Simulation summary

1. Sc3Ni4Si4 [Immm]: DFT-r2SCAN net magnetization 0.00 μB per atom
2. TlNiMn<sub>2</sub>O<sub>6</sub> [Immm, No. 71]: DFT-r2SCAN ρ 7.65 g/cc, E<sub>hull</sub> (compound itself excluded from the hull) 155 meV atom⁻¹, E<sub>coh</sub> per atom 4.51 eV/atom, density of states at the Fermi level 0.14 per eV per atom
3. RbMnF<sub>4</sub> [P4/mbm, No. 127]: DFT-PBE average volume per atom 17.0 Å3/atom [experiment: RbMnF4 (P21/c): volume 15.33 Å³/atom (293 K, diffraction)]
4. CdRuBr<sub>6</sub> [C2, No. 5], double counting: following, kelvin: 600: PBEsol+DMFT at 600 K, paramagnetic paramagnetic DFT+DMFT gap 0.0 eV, largest screened local moment along one axis from paramagnetic DMFT 1.7 Bohr magnetons, maximum DMFT instantaneous local moment √⟨m_z²⟩ 2.10 Bohr magnetons
5. KLuO<sub>2</sub> [P6<sub>3</sub>/mmc, No. 194]: DFT-PBE ρ 6.52 g/cc, E<sub>coh</sub> per atom 5.55 eV/atom
6. FeCl3 [R-3c]: r2SCAN+U+rVV10 maximum atomic magnetic moment μ<sub>max</sub> 4.01 Bohr magnetons, μ<sub>0M</sub> 0.00 T, energy gain of the FM state over the most stable alternative spin configuration -130.1 meV per magnetic atom [experiment: FeCl3 (rhombohedral): ordered moment 4.3 μB (for Fe, neutron diffraction)]
7. Hg<sub>2</sub>FeWO<sub>6</sub> [P-1, No. 2]: r2SCAN+U ρ 10.02 g/cc, E<sub>hull</sub> (compound itself excluded from the hull) 154 meV atom⁻¹
8. LiZrRhSn [F-43m, No. 216]: DFT-HSE06 calculated minimum direct energy gap 2.33 eV
9. ThIrBr [P-3m1, No. 164]: r2SCAN+rVV10 net magnetization 0.00 μB per atom
10. MnFeIn<sub>4</sub>O<sub>8</sub> [F-43m, No. 216]: r2SCAN+U ρ 6.31 g/cc, E<sub>hull</sub> (compound itself excluded from the hull) 22 meV atom⁻¹
11. K<sub>2</sub>SnSb<sub>2</sub>Te<sub>6</sub> [P-31m, No. 162]: DFT-r2SCAN net magnetization 0.00 μB per atom
12. Mo<sub>6</sub>ReMn [I4/mmm, No. 139]: DFT-r2SCAN average volume per atom 15.3 Å3/atom
13. AgGaSi<sub>2</sub>As<sub>4</sub> [I-4, No. 82]: r2SCAN+rVV10 net magnetization 0.00 μB per atom
14. Cs4SrCdSe4 [I222]: r2SCAN+rVV10 enthalpy of formation -1.43 eV/atom
15. MnThSe<sub>3</sub> [Cmcm, No. 63]: DFT-r2SCAN net magnetization 0.00 μB per atom
16. ZnCrF<sub>4</sub> [C2/m, No. 12]: r2SCAN+U net magnetization 0.67 μB per atom
17. H<sub>2</sub>SO<sub>4</sub> [P2<sub>1</sub>/c, No. 14]: r2SCAN+D4 ρ 2.31 g/cc, E<sub>hull</sub> (compound itself excluded from the hull) -33 meV atom⁻¹
18. Cs<sub>2</sub>NaCrF<sub>5</sub> [I4/mmm, No. 139]: r2SCAN+U+rVV10 maximum atomic magnetic moment μ<sub>max</sub> 2.97 Bohr magnetons, μ<sub>0M</sub> 0.00 T, energy gain of the FM state over the most stable alternative spin configuration -40 meV per magnetic atom
19. BaLaLuBe<sub>2</sub>O<sub>6</sub> [Cm, No. 8]: DFT-r2SCAN net magnetization 0.00 μB per atom
20. MgCoRh<sub>2</sub> [Fm-3m, No. 225]: DFT-r2SCAN net magnetization 0.95 μB per atom
21. Na<sub>2</sub>Sr<sub>2</sub>MnTe<sub>4</sub> [P4<sub>2</sub>/mmc, No. 131]: DFT-r2SCAN enthalpy of formation -1.40 eV/atom
22. Ba<sub>13</sub>Pd<sub>2</sub>Bi<sub>2</sub> [Immm, No. 71]: DFT-PBE calculated VBM–CBM gap 0.00 eV
23. Hg<sub>3</sub>Ga<sub>4</sub>Se<sub>9</sub> [C2, No. 5]: DD-RSH-CAM with spin-orbit coupling calculated difference between the lowest direct and fundamental band gaps (E<sub>dir</sub> − E<sub>g</sub>) in DD-RSH-CAM 0.00 eV
24. Rb<sub>2</sub>MoO<sub>2</sub>S<sub>2</sub> [C2/c, No. 15]: r2SCAN+rVV10 bulk modulus 20 GPa